At the PBEsol, Reuss's bound at 300 K level, intermetallic TaTc (space group Pm-3m, #221) shows a PBEsol-calculated K_Reuss at room temperature of 273 GPa.

According to PBEsol, Reuss's bound at 300 K, intermetallic ErZn₂Ga₂ (space group I4/mmm, #139) has a PBEsol-calculated K_Reuss at room temperature of 85.1 GPa.

According to PBEsol, Reuss's bound at 300 K, Er₂AlSi₂ (erbium aluminum silicide) (space group Immm, #71) has a PBEsol-calculated K_Reuss at room temperature of 94 GPa.

At the PBEsol, Reuss's bound at 300 K level, HoPd₅Ge (holmium palladium germanide) (space group P4/mmm, #123) shows a PBEsol-calculated K_Reuss at room temperature of 152.1 GPa.

At the PBEsol, Reuss's bound at 300 K level, AlSiCN (space group P3m1, #156) shows a PBEsol-calculated K_Reuss at room temperature of 203.1 GPa.

According to PBEsol, Reuss's bound at 300 K, GdCo₄B₄ (gadolinium cobalt boride) (space group P4₂/nmc, #137) has a PBEsol-calculated K_Reuss at room temperature of 240 GPa.

At the PBEsol, Reuss's bound at 300 K level, TaNiB₂ (tantalum nickel boride) (space group Pnma, #62) shows a PBEsol-calculated K_Reuss at room temperature of 292.3 GPa.

At the PBEsol, Reuss's bound at 300 K level, intermetallic PaPtIn (space group F-43m, #216) shows a PBEsol-calculated K_Reuss at room temperature of 124.7 GPa.

At the PBEsol, Reuss's bound at 300 K level, PrB6 (space group Pm-3m) shows a PBEsol-calculated K_Reuss at room temperature of 173 GPa.

At the PBEsol, Reuss's bound at 300 K level, Al₅Si₅C₆N₄ (space group P3m1, #156) shows a PBEsol-calculated K_Reuss at room temperature of 198.7 GPa.

At the PBEsol, Reuss's bound at 300 K level, wurtzite aluminum monophosphide shows a PBEsol-calculated K_Reuss at room temperature of 85 GPa. Experimentally, AlP (F-43m) has a bulk modulus of 95 GPa.

According to PBEsol, Reuss's bound at 300 K, intermetallic TbCd₃ (space group P6₃/mmc, #194) has a PBEsol-calculated K_Reuss at room temperature of 62.7 GPa.

At the PBEsol, Reuss's bound at 300 K level, intermetallic Nb₅Ga₁₃ (space group Cmmm, #65) shows a PBEsol-calculated K_Reuss at room temperature of 131.9 GPa.

At the PBEsol, Reuss's bound at 300 K level, intermetallic TbAl₄ (space group Imma, #74) shows a PBEsol-calculated K_Reuss at room temperature of 76 GPa.

According to PBEsol, Reuss's bound at 300 K, Ti₂CP (space group P6₃/mmc, #194) has a PBEsol-calculated K_Reuss at room temperature of 190 GPa.

According to PBEsol, Reuss's bound at 300 K, CaOsSi3 (space group I4mm) has a PBEsol-calculated K_Reuss at room temperature of 107.2 GPa.

According to PBEsol, Reuss's bound at 300 K, YNiN (yttrium nickel nitride) (space group P4₂/mmc, #131) has a PBEsol-calculated K_Reuss at room temperature of 149.2 GPa.

According to PBEsol, Reuss's bound at 300 K, BaRh₄Sb₁₂ (barium rhodium antimonide) (space group Im-3, #204) has a PBEsol-calculated K_Reuss at room temperature of 91.4 GPa.

At the PBEsol, Reuss's bound at 300 K level, intermetallic ScZr (space group Fd-3m, #227) shows a PBEsol-calculated K_Reuss at room temperature of 72 GPa.

At the PBEsol, Reuss's bound at 300 K level, LaOsPO (space group P4/nmm) shows a PBEsol-calculated K_Reuss at room temperature of 111 GPa.

According to PBEsol, Reuss's bound at 300 K, CrP2 (space group Cmc21) has a PBEsol-calculated K_Reuss at room temperature of 175.6 GPa.

According to PBEsol, Reuss's bound at 300 K, Nb₄SnB₂S (space group P-6m2, #187) has a PBEsol-calculated K_Reuss at room temperature of 173 GPa.

According to PBEsol, Reuss's bound at 300 K, Sr2La2Sb3 (space group Fdd2) has a PBEsol-calculated K_Reuss at room temperature of 42.9 GPa.

According to PBEsol, Reuss's bound at 300 K, NaLuPd₆O₈ (sodium lutetium palladium oxide) (space group Pm-3, #200) has a PBEsol-calculated K_Reuss at room temperature of 176 GPa.

At the PBEsol, Reuss's bound at 300 K level, BaPt₄Sb₁₂ (barium platinum antimonide) (space group Im-3, #204) shows a PBEsol-calculated K_Reuss at room temperature of 82.1 GPa.

According to PBEsol, Reuss's bound at 300 K, NaCu₄P₂ (sodium copper phosphide) (space group P4₂/mnm, #136) has a PBEsol-calculated K_Reuss at room temperature of 106.7 GPa.

According to PBEsol, Reuss's bound at 300 K, YRhB₄ (yttrium rhodium boride) (space group Cmmm, #65) has a PBEsol-calculated K_Reuss at room temperature of 217.9 GPa.

According to PBEsol, Reuss's bound at 300 K, zinc-blende cadmium(II) selenide has a PBEsol-calculated K_Reuss at room temperature of 51 GPa. Experiment gives CdSe (P63mc) a bulk modulus of 53.2 GPa (ultrasonics).

According to PBEsol, Reuss's bound at 300 K, intermetallic CaMgTl₂ (space group Fm-3m, #225) has a PBEsol-calculated K_Reuss at room temperature of 36 GPa.

According to PBEsol, Reuss's bound at 300 K, NaMgSb (sodium magnesium antimonide) (space group P4/nmm, #129) has a PBEsol-calculated K_Reuss at room temperature of 26 GPa.

At the PBEsol, Reuss's bound at 300 K level, B1 scandium monoarsenide shows a PBEsol-calculated K_Reuss at room temperature of 89 GPa.

At the PBEsol, Reuss's bound at 300 K level, B1 ytterbium monoarsenide shows a PBEsol-calculated K_Reuss at room temperature of 61.6 GPa. Experimentally, YbAs (Fm-3m) has a bulk modulus of 85 GPa (295 K, synchrotron powder X-ray diffraction under pressure).